How well do first-principles methods describe Ag3O4 (P21/c)?

### Volume
| source | value | notes |
|---|---|---|
| CHGNet 0.3.0 (machine-learned potential) | 13.92 Å³/atom | calculated |
| PBEsol | 12.87 Å³/atom | calculated |
| r2SCAN | 13.06 Å³/atom | calculated |
| PBE | 13.92 Å³/atom | calculated |
| vdW-DF-C09 | 12.71 Å³/atom | calculated |
| MACE-MPA-0 (machine-learned potential) | 13.71 Å³/atom | calculated |
| expt. | 12.84 Å³/atom | diffraction |